Calculated properties

crystal, space group, system, method, volume [Å³/atom], experiment
iridium niobium molybdenum oxide Ir2NbMoO8, "Pm, #6", -, DFT-PBE, 11.4, -
V6CN5, "P2/m, #10", +2% biaxial strain in the (001) plane, GFN1-xTB (tight binding), 8.6, -
Ni2GeSi, "P2_1/m, #11", +1.6% biaxial strain in the (100) plane, RPBE, 13.5, -
InB3P4, P-43m, +1.6% uniaxial strain along [111], GFN1-xTB (tight binding), 15.7, -
cubic barium titanate, -, -1.2% uniaxial strain along [111], rigid-ion Morse (force field), 12.7, unstrained BaTiO3 (Pm-3m): volume = 12.87 Å³/atom (diffraction)
Ga2BAs3, P3m1, at 1 GPa, DFT-PBE, 20.1, -
tantalum vanadium hafnium silicide TaV2HfSi4, "Pmmm, #47", at 4 GPa, DFT-PBEsol, 14.1, -
lithium niobite (LiNbO2), "P6_3/mmc, #194", +1% biaxial strain in the (0001) plane, DFT-PBE, 9.9, unstrained LiNbO2 (P63/mmc): volume = 9.66 Å³/atom (diffraction)
tantalum niobium oxide TaNbO5, "Pm, #6", -, DFT (LDA), 13.3, -
face-centered cubic zirconium, -, -, DFT-PBE, 23.2, Zr (Im-3m): volume = 23.72 Å³/atom (diffraction)
titanium molybdenum nitride Ti3Mo5N8, "Pmm2, #25", +1.5% uniaxial strain along [001], DFT-r2SCAN, 10.0, -
cobalt palladium nickel germanide CoPd2NiGe4, "Pm, #6", -1% biaxial strain in the (001) plane, MACE-MPA-0 (machine-learned potential), 14.8, -
Sn2Ge3Si3, "Cm, #8", -, vdW-DF2, 28.1, -
Ag-Pd-Ni-Sn compound Ag4PdNiSn2, "Pm, #6", -2% biaxial strain in the (001) plane, MACE-MPA-0 (machine-learned potential), 17.6, -
TaWS3Se, "P3m1, #156", -, DFT (LDA), 18.3, -
WSiC2, "P6_3mc, #186", at 5 GPa, DFT-PBEsol, 11.3, -
titanium orthosilicate (TiSiO4), "P2, #3", +1.5% uniaxial strain along [010], SevenNet-0 (machine-learned potential), 17.1, -
hexagonal-diamond germanium, "P6_3/mmc, #194", +3.6% biaxial strain in the (0001) plane, rev-vdW-DF2, 25.4, unstrained Ge (Fd-3m): volume = 22.63 Å³/atom (diffraction)
Ba2OTe, "R-3m, #166", -, SevenNet-0 (machine-learned potential), 31.6, "Ba2OTe (P4/nmm): volume = 31.49 Å³/atom (200 K, diffraction)"
ferroelectric sodium nitrite, -, +0.8% uniaxial strain along [010], DFT-PBEsol, 13.4, unstrained NaNO2 (Imm2): volume = 13.92 Å³/atom (diffraction)
scheelite lanthanum niobate, -, +1% biaxial strain in the (001) plane, DFT-PBE, 14.6, unstrained LaNbO4 (C2/c): volume = 13.95 Å³/atom (diffraction)
Sn5SiGe6, "P3m1, #156", -, DFT (LDA), 26.1, -
Co4GeSi3, R3, -2% biaxial strain in the (10-10) plane, DFT-PBEsol, 10.6, -
Ruddlesden-Popper strontium orthotitanate, "I4/mmm, #139", +1% uniaxial strain along [100], rigid-ion Morse (force field), 13.9, unstrained Sr2TiO4 (I4/mmm): volume = 13.58 Å³/atom (diffraction)